Calculated properties

- RuCuAl₂ (P4/mmm): BEEF-vdW (remark: without LO-TO splitting) highest zone-center phonon frequency 393 cm⁻¹
- MgZnSiAl2 (I4mm): vdW-DF2 density of states within about 0.2 eV of the Fermi level 0.308 states/eV per atom
- HfTaF₆ (Fm3̄m), on the lattice of HfVF6: WC (remark: doubtful: a missing or small moment may come from starting with too little spin, or none) density of states within about 0.2 eV of the Fermi level 0.840 states/eV per atom, elastic constant C11 386.8 GPa, elastic constant C12 28.09 GPa, elastic constant C44 -19.17 GPa
- Sn₄Hg₂S₃Te₃ (Pm), at 2 GPa: r2SCAN+rVV10 hole mass (harmonic mean over directions) 0.370 m_e
- SnBr₂I₂ (C2/c): LDA calculated band gap 1.85 eV
- Rb₂MnBr₄ (Fmmm), +1% uniaxial strain along [001]: HSE06 largest spin moment on one atom 4.511 μB
- Ta₃NbW₂Co₂ (Pmm2): optB88-vdW (remark: doubtful: it includes the strain energy of another functional's geometry) formation energy -0.08 eV per atom
- orthorhombic CsPbBr₃: BEEF-vdW calculated band gap 3.01 eV
- UWN₄ (P4/mmm), +1.5% biaxial strain in the (001) plane: r2SCAN density of states within about 0.2 eV of the Fermi level 0.338 states/eV per atom, energy relative to the unstrained cell 10.44 meV/atom, mean in-plane stress, positive in tension 9.857 GPa
- C₃H₆N₂S (P2₁/c), at 2 GPa: LDA calculated smallest direct gap 3.202 eV
- Nb₁₀Pb₇ (P3̄1m), -2.4% biaxial strain in the (0001) plane: r2SCAN volume 20.9 Å³ per atom
- cubic PdSe₂, +1.8% shear strain between [110] and [001]: PBEsol+D3(BJ)-ATM energy relative to the unstrained cell -0.099 meV/atom, shear stress 0.208 GPa
- MoReGaC (P-3m1): HSE06 density of states within about 0.2 eV of the Fermi level 0.536 states/eV per atom, shear modulus (Hill average) 41.24 GPa, Young's modulus (Hill average) 115.9 GPa, elastic constant C11 213.7 GPa, elastic constant C12 176.7 GPa, elastic constant C13 196.2 GPa
- Li4CrFe3O8 (P2/m), -2.4% biaxial strain in the (001) plane: PBEsol (remark: doubtful) energy relative to the unstrained cell 11.63 meV/atom, mean in-plane stress, positive in tension -9.099 GPa
- GaB₃N₄ (Imm2), at 8 GPa: GFN1-xTB (tight binding) volume 9.1 Å³ per atom
- Nb₅CoRu₅Pt (Imm2): HSE06 volume 15.1 Å³ per atom
- ZrGe (P63/mmc), started as wurtzite: r2SCAN density 5.386 g/cm³, mean distance to the nearest neighbour 2.684 Å, lattice constant a 4.662 Å, lattice constant c 5.367 Å, shortest distance from Zr to another atom 2.684 Å
- C₁₂H₁₂Cl₄AuN₂ (P1̄), at 0.5 GPa: rVV10 density of states within about 0.4 eV of the Fermi level 0.107 states/eV per atom
- Ca₂Pd₃As (R3̄m): r2SCAN density 6.967 g/cm³, mean distance to the nearest neighbour 2.790 Å, lattice constant a 5.563 Å, lattice constant c 12.65 Å, mean distance from the Pd site to its 6 nearest neighbours 2.738 Å
- Zn4AtI7 (Cm): HSE12 (remark: doubtful) mean electron effective mass 0.38 electron masses
- V₂Pt₂S₆TeSe (P1): LDA calculated band gap 0.00 eV
- AgInSn (F4̄3m), on the lattice of CuInSn: MS-PBEl density of states within about 0.2 eV of the Fermi level 0.310 states/eV per atom, mean Fermi velocity 12.23 10⁵ m/s
- MnFe₁₁Pt₂Pd₂ (Amm2), -2.4% biaxial strain in the (100) plane: PBEsol net magnetic moment 2.07 μB per atom
- AgGaSe₂ (P4̄m2): optB86b-vdW volume 25.0 Å³ per atom [observed: AgGaSe2 (I-42d): volume 24.42 Å³/atom (diffraction)]
- NbRu₂CoAl₂ (Pmma): MS-B86bl formation energy -0.57 eV per atom
- La₃CuSnSe₇ (P6₃): HSE06 calculated band gap 2.27 eV
- TaCo2B4 (Immm): HSE06 density of states within about 0.2 eV of the Fermi level 0.193 states/eV per atom, shear modulus (Hill average) 229.2 GPa, Young's modulus (Hill average) 557.0 GPa, Poisson's ratio (Hill average) 0.215, longitudinal speed of sound in a polycrystal 8.010 km/s, transverse speed of sound in a polycrystal 4.827 km/s
- Al3S4 (C2/m): PBEsol lowest optical phonon at the zone centre (negative if imaginary) 127.8 cm⁻¹
- Cs2YScSe4 (P-3m1), +3.6% biaxial strain in the (11-20) plane: HSE06 calculated smallest direct gap 2.823 eV, energy relative to the unstrained cell 18.70 meV/atom, mean in-plane stress, positive in tension 2.617 GPa
- MnGeSe₄ (C2/m), spins alternating (001) planes: LDA density of states within about 0.4 eV of the Fermi level 0.441 states/eV per atom, largest spin moment on one atom 3.199 μB
- Sr₄Ag₄AsPBi₂ (P3m1): optB88-vdW (remark: doubtful: it includes the strain energy of another functional's geometry) formation energy -0.71 eV per atom
- Y₅N (R3̄m): optPBE-vdW density of states within about 0.2 eV of the Fermi level 1.052 states/eV per atom